Computed values

Q: What does r²SCAN+rVV10 give for CsCuCl3 (space group P6122)?
A: The atomic volume is 26.4 Å3/atom.
In experiments on CsCuCl3 (P6122), the volume is 26.94 Å³/atom (diffraction).

Task: estimate the r²SCAN+rVV10 result for CsAgCu2Te2 (space group P-1).
Answer: calculated density 6.51 g cm⁻³, E_hull (compound itself excluded from the hull) 13 meV atom⁻¹ and cohesive energy (E_coh) 3.31 eV per atom

Task: estimate the r2SCAN result for Ni₂MnGe (space group Pmma).
Answer: net spin moment 1.16 μB per atom

Task: estimate the PBEsol against the same mixture result for K2AgF6 (space group C2/m) (compare: mixture).
Answer: energy above the competing phase assemblage at the GGA-PBEsol level -47 meV atom⁻¹

Task: estimate the r2SCAN result for Ta₂RhIrSn₂ (space group F-43m).
Answer: net spin moment 0.00 μB per atom

Task: estimate the HSE06 result for Ba₄HfSb₂Se₂S (space group R3m).
Answer: enthalpy of formation -1.72 eV per atom

Q: What does PBE give for NbVP (space group Pnma)?
A: The K_0 is 216 GPa.

Q: What does HSE06 give for Ba2RhIrN2 (space group I4/mmm)?
A: The calculated electronic band gap is 0.06 eV.

Q: What does r2SCAN give for Mn₄Co₈Sn₃Sb (space group Pm-3m)?
A: The calculated density is 9.21 g cm⁻³, the E_hull (compound itself excluded from the hull) is -2 meV atom⁻¹, the cohesive energy (E_coh) is 4.09 eV per atom and the density of states at the Fermi energy is 0.31 per eV per atom.

Task: estimate the r²SCAN+U+rVV10 result for NaVWCl₆ (space group P-31c).
Answer: atomic volume 24.1 Å3/atom

Task: estimate the r2SCAN result for KCuF₄ (space group C2/m).
Answer: calculated density 3.02 g cm⁻³ and cohesive energy (E_coh) 3.51 eV per atom

Task: estimate the r2SCAN result for ScC₂O₄Br₃ (space group C2/m).
Answer: atomic volume 23.2 Å3/atom

Q: What does r²SCAN+rVV10 give for Cs₂In₃Br₉ (space group P-3m1)?
A: The calculated density is 4.75 g cm⁻³, the E_hull (compound itself excluded from the hull) is 31 meV atom⁻¹ and the cohesive energy (E_coh) is 2.92 eV per atom.

Q: What does r2SCAN give for CuP₂O₆ (copper metaphosphate) (space group C2/c) (remark: the magnetic order is undecided)?
A: The net spin moment is 0.11 μB per atom.

Q: What does HSE06 give for LiLu₃O₅ (space group P-1)?
A: The calculated electronic band gap is 5.86 eV.

Q: What does r2SCAN give for NaCu₆Sn₂ (space group P4/mmm)?
A: The enthalpy of formation is 0.01 eV per atom.

Task: estimate the PBEsol result for TiVCo₂ (space group P3m1).
Answer: net spin moment 0.00 μB per atom

Q: What does r²SCAN+rVV10 give for ThCuPO (space group P4/nmm)?
A: The enthalpy of formation is -2.21 eV per atom.

Q: What does PBEsol give for W3MnB4 (space group Imm2)?
A: The calculated density is 13.80 g cm⁻³ and the density of states at the Fermi energy is 0.30 per eV per atom.

Task: estimate the PBE result for Y₃Ni₃AsP₂ (space group P-62m).
Answer: calculated density 6.34 g cm⁻³, E_hull (compound itself excluded from the hull) 158 meV atom⁻¹, cohesive energy (E_coh) 5.12 eV per atom and density of states at the Fermi energy 0.25 per eV per atom

Q: What does r²SCAN+rVV10 give for Cs₂AgCl₃ (space group Pnma)?
A: The calculated density is 3.95 g cm⁻³, the E_hull (compound itself excluded from the hull) is 6 meV atom⁻¹ and the cohesive energy (E_coh) is 3.23 eV per atom.

Q: What does r2SCAN give for Hf6NiGa2 (space group P-62m)?
A: The K_0 is 129 GPa.

Task: estimate the r²SCAN+rVV10 result for Na₂CdGe₂S₆ (space group Fdd2).
Answer: atomic volume 23.6 Å3/atom
Measurements on Na2CdGe2S6 (Cc) find a volume of 23.93 Å³/atom (293 K, diffraction).

Q: What does r²SCAN+U give for Fe₂V₄O₁₃ (iron tetrapolyvanadate) (space group P2₁/c)?
A: The K_0 is 43 GPa.